r²SCAN+D3(BJ) gives HfPtTe4 (space group P2/m) a lattice constant a of 6.442 Å, a lattice constant b of 4.005 Å, a lattice constant c of 6.743 Å, a density of 8.440 g/cm³, a mean distance to the nearest neighbour of 2.755 Å and a β of the conventional cell of 91.35 °. DFT-LDA gives Ge2O8SiZr (space group Imm2) an energy relative to the Cmm2 order of -4.754 meV/atom. PBE+D3(BJ) gives GaIn3Se4 (space group P3m1) (uniaxial [0001] strain of -0.5%) a lowest optical phonon at the zone centre (negative if imaginary) of 18.88 cm⁻¹. DFT (PBE) predicts that Al4Ni3 (space group C2/m) has a density of states at the Fermi level of 0.525 states/eV per atom. WC gives Ba2LaRuO6 (space group R-3) (at 10 GPa) a largest spin moment on one atom of 1.491 μB. Experiment gives Ba2LaRuO6 (P-1) at ambient pressure an ordered moment of 1.96 μB (powder, for Ru, neutron diffraction). r2SCAN meta-GGA predicts that a nanosheet of NbS2 (niobium disulphide) has a density of states within about 0.2 eV of the Fermi level of 0.890 states/eV per atom and a mean in-plane Young's modulus of the sheet of 91.90 N/m. PBE+U gives KCoP2O7 (space group P-1) a formation energy of -2.34 eV per atom. DFT (PBEsol) gives CoNiPd2Si2Sn2 (space group Pm) (constrained to the Pd2CoNiGe2Si2 lattice) a density of states within about 0.2 eV of the Fermi level of 0.238 states/eV per atom.